Cu<sub>2</sub>Au<sub>4</sub>Ag<sub>4</sub>Mn [Cm] by DFT-HSE06 (remark: doubtful: it includes the strain energy of another functional's geometry) → mixing energy relative to MnAu<sub>8</sub>Cu<sub>2</sub> and MnAg<sub>8</sub>Cu<sub>2</sub> in the C2/m structure -34.24 meV atom⁻¹
AgF<sub>2</sub>H(11-20) [R-3m], 5.5-Å-thick slab by DFT-r2SCAN → IP 6.03 eV
ZnMoO4 [P21/c] by HSE12 → theoretical E<sub>gap</sub> 6.46 eV [experiment: ZnMoO4 (P2/c): band gap = 3.17 eV (powder, diffuse reflectance)]
Al<sub>3</sub>In<sub>3</sub>P<sub>2</sub>As<sub>4</sub> [P3m1] by DD-RSH-CAM → theoretical largest gap near E<sub>F</sub> 1.394 eV, theoretical highest occupied to lowest unoccupied eigenvalue gap 1.394 eV
AgIr<sub>2</sub>Mg<sub>3</sub>(110) [P4/mmm], 11.2-Å-thick slab by r2SCAN+rVV10 → surface energy 1.81 J/m^2
Au2AgAlTe4 [I-42m], neutral Ag vacancy, 32-atom cell by DFT-HSE06 → density of states within about 0.4 eV of the Fermi energy 0.525 states/eV per atom
Sn4Ge11Si [P3m1], neutral Sn vacancy (site 2 of 4), 48-atom cell, from the pure elements by OFR2 (remark: doubtful: it includes the strain energy of another functional's geometry) → formation energy E<sub>f</sub> -0.01 eV
ZrHf<sub>2</sub>C<sub>2</sub>N(10-10) [P-3m1], 8.4-Å-thick slab by DFT-r2SCAN → theoretical E<sub>gap</sub> 0.00 eV
Sc<sub>3</sub>GeS<sub>2</sub>, film, in (001) orientation,, ~11 Å thick ({110} of the parent cubic lattice) by DFT (LDA) → density of states within about 0.2 eV of the Fermi energy 0.413 states/eV per atom
Ba5La3S8 [R-3m], Se substituting for S (next to 4 Ba and 2 La), 1 in 16 by BLYP → density of states within about 0.4 eV of the Fermi energy 0.369 states/eV per atom
AuK<sub>2</sub>Br<sub>4</sub> [P4/mmm] by DFT-r2SCAN → lattice parameter a 7.501 Å, c 4.270 Å
perovskite RuYO<sub>3</sub>(100), 8.7-Å-thick slab by DFT-PBEsol (remark: doubtful) → surface energy 1.60 J/m^2
HgCuF<sub>5</sub> [C2/m], silver atom occupying a mercury lattice site, 1/4 substitution by vdW-DF2 (remark: doubtful: it includes the strain energy of another functional's geometry) → substitutional energy 0.39 eV
scheelite-type VScO<sub>4</sub>, lutetium atom occupying a vanadium lattice site, 1/8 substitution by DFT-HSE06 (remark: doubtful: it includes the strain energy of another functional's geometry) → substitutional energy 3.58 eV
W2S3Te [C2/m] by r2SCAN+D3(BJ) → average electron effective mass 0.56 m0
H<sub>3</sub>OBr [R3m], free-standing 2D crystal, 1-layer by rVV10 (remark: doubtful) → EA 2.73 eV
double perovskite OsNiBa<sub>2</sub>O<sub>6</sub>, sulfur atom occupying an oxygen lattice site, 1/24 substitution by DFT-r2SCAN → mean dopant–neighbour distance over the 2 closest atoms 2.232 Å, relative change in volume per atom 3.478 %
Re<sub>3</sub>S<sub>3</sub>Se<sub>2</sub>Te [Cm] by DFT (LDA) (remark: doubtful: it includes the strain energy of another functional's geometry) → formation energy from the elements -0.27 eV/atom
Y<sub>5</sub>SbBi<sub>4</sub> [Immm], neutral bismuth vacancy (site 1 of 2), supercell size: 30 atoms by r2SCAN+SOC → density of states within about 0.4 eV of the Fermi energy 0.239 states/eV per atom
ZnCu<sub>2</sub>IrSc<sub>4</sub> [R-3m], neutral scandium vacancy (8-fold site), supercell size: 32 atoms by DFT-r2SCAN → average displacement of first-nearest-neighbor atoms away from the defect site -0.086 Å, maximum change in position of a host atom 0.320 Å
Zn<sub>2</sub>CuTa(110) [P4/mmm], 3.9-Å-thick slab by DFT-HSE06 (remark: doubtful: it includes the strain energy of another functional's geometry) → surface energy 1.65 J/m^2
AlSc<sub>5</sub>N<sub>6</sub> [Cmmm], neutral lithium at an interstitial site, supercell size: 24 atoms, reference: pure elements by vdW-DF2 (remark: doubtful: it includes the strain energy of another functional's geometry) → formation energy E<sub>f</sub> 3.16 eV
HfCu2Al [P63/mmc], neutral Al-on-Hf antisite, 32-atom cell by TM → density of states within about 0.4 eV of the Fermi energy 0.388 states/eV per atom
Li2RuBr6 [P-31m], sheet, 1 layer by HSE06+D3(BJ) (remark: doubtful: it includes the strain energy of another functional's geometry) → formation energy from the elements -1.08 eV/atom